Computed values

[r²SCAN] BaCaSi in Pnma: volumetric mass density = 3.44 g/cm^3, ΔE vs. competing phases = -39 meV atom⁻¹, E_coh per atom = 3.46 eV atom⁻¹
[r²SCAN] La2GeAs in Cmcm: volumetric mass density = 6.13 g/cm^3, ΔE vs. competing phases = 19 meV atom⁻¹, E_coh per atom = 5.02 eV atom⁻¹, D(E_F) = 0.42 per eV per atom
[r²SCAN] Mn2RhP2 in P-4m2: ΔE_f = -0.63 eV atom⁻¹
[r²SCAN] AgCu(SeO3)2 in P21/c: max. atomic moment = 0.71 Bohr magnetons, μ_0M = 0.18 T, energetic preference for ferromagnetism over the lowest-lying alternative ordering = 9 meV per magnetic atom
[r2SCAN+U+rVV10] MnPdO4 in P21/c: volumetric mass density = 6.39 g/cm^3, ΔE vs. competing phases = 23 meV atom⁻¹
[HSE06] Cu2BeSiS4 in I-42m: magnetic moment = 0.00 Bohr magnetons per atom
[r2SCAN+U] Ba2MnIrO6 in Fm-3m: shear modulus = 66 GPa, E-modulus = 170 GPa
[r2SCAN+U] NaFe2F6 in P312: volumetric mass density = 3.52 g/cm^3
[PBE] TaOs3 in Pm-3m: mean atomic volume = 15.2 A^3/atom
[PBE force theorem, mean field] Zr2FeAl3 in Pmna, transition: Néel: Néel point from molecular-field theory with force-theorem exchange constants = 290 K
[r2SCAN+U] LiCr2F6 in P1: ΔE_f = -2.94 eV atom⁻¹
[PBE] Fe6SiP2 in P-6: ΔE_f = -0.41 eV atom⁻¹
[PBE] NaLuTe2 in R-3m: ΔE_f = -1.26 eV atom⁻¹
[HSEsol] RbAuI3 in I4/mmm: mean atomic volume = 39.9 A^3/atom; vs experimental value: RbAuI3 (C2/m): volume 40.85 Å³/atom (295 K, diffraction)
[r²SCAN] TaMnSb in F-43m: magnetic moment = 0.33 Bohr magnetons per atom
[r2SCAN+U] NiVF4 in Cmmm: volumetric mass density = 4.36 g/cm^3, ΔE vs. competing phases = 54 meV atom⁻¹
[HSE06 (with PBE's spin-orbit coupling added)] LiPbBr3 in Pnma, gap: HSE06, wavelength: 589, thickness: 500: computed lowest direct gap minus fundamental gap (SOC included) = 0.03 eV
[HSE06] MnFeScO4 in Imma: ΔE_f = -2.53 eV atom⁻¹
[r²SCAN] BaRh6B4 in P6/mmm: ΔE_f = -0.42 eV atom⁻¹
[r2SCAN+rVV10] PaF5 in P4/n: mean atomic volume = 12.2 A^3/atom
[PBE] Ca2NbNi3Sb3 in Imm2: volumetric mass density = 6.39 g/cm^3, E_coh per atom = 4.25 eV atom⁻¹
[PBE] BaTaNbO6 in P-31m: volumetric mass density = 5.86 g/cm^3, ΔE vs. competing phases = -4 meV atom⁻¹, E_coh per atom = 6.91 eV atom⁻¹
[HSE06] K3Er2Sb3 in Cmcm (remark: 4f levels left out): computed minimum vertical gap between the valence and conduction bands = 1.17 eV
[r²SCAN] Ba2OSe in P4/nmm: mean atomic volume = 29.6 A^3/atom